First-principles data

DFT-r2SCAN gives orthorhombic Ni4GeAs in Pmn2_1 a cell volume per atom of 12.1 Å^3/atom. a learned potential, on a structure that the potential relaxed and DFT didn't predicts that orthorhombic CaLaNi2Ge2 in Pmma has an equilibrium volume V0 from ML force field relaxation only (no DFT relaxation) of 19.78 Å^3/atom, a MLIP formation energy (MLIP-relaxed structure, no DFT relaxation) of -0.625 eV per atom and a ΔE_MLIP vs. competing phases (MLIP-relaxed, not DFT-relaxed) of 53 meV per atom. DFT-r2SCAN predicts that Tl2HgSiS4 in I-42m has a cell volume per atom of 25.0 Å^3/atom. In the lab, AlV2O4 (Fd-3m) shows a volume of 9.82 Å³/atom (diffraction). DFT-r2SCAN predicts that orthorhombic AlV2O4 in Pmma has a cell volume per atom of 10.2 Å^3/atom. a hydrogen-like model (on r2SCAN+rVV10's band mass) gives a H interstitial in triclinic GaAlGe5O13 in P-1 (remark: a hydrogen-like estimate) a depth of the hydrogen interstitial donor level below the conduction band edge, from DD-RSH-CAM of 0.03 eV and a distance of the deepest charge transition level from the closer band edge, calculated with DD-RSH-CAM of 0.03 eV. DFT-r2SCAN gives the (01-12) surface plane of rhombohedral Tl2Mg24Te13Se13 in R3 (remark: may be polar) a surface formation energy of 0.54 J m-2. DFT-r2SCAN gives trigonal CeSc2In9(BO3)12 in P312 a calculated bandgap energy of 0.53 eV. r2SCAN+rVV10 gives LiMg2AsI2 in P-3m1 a net magnetization of 0.00 μ_B/atom. DFT-r2SCAN predicts that CaVSiO4 in Pnma has a net magnetization of 0.00 μ_B/atom. DFT-HSE06 predicts that orthorhombic CsYTa2O7 in Pmc2_1 has a calculated bandgap energy of 4.89 eV. DFT-r2SCAN gives monoclinic AcN2 in C2/c a net magnetization of 0.00 μ_B/atom. r2SCAN+rVV10 predicts that tetragonal NaLa2CoZnB in P4/nmm has a calculated bandgap energy of 0.00 eV.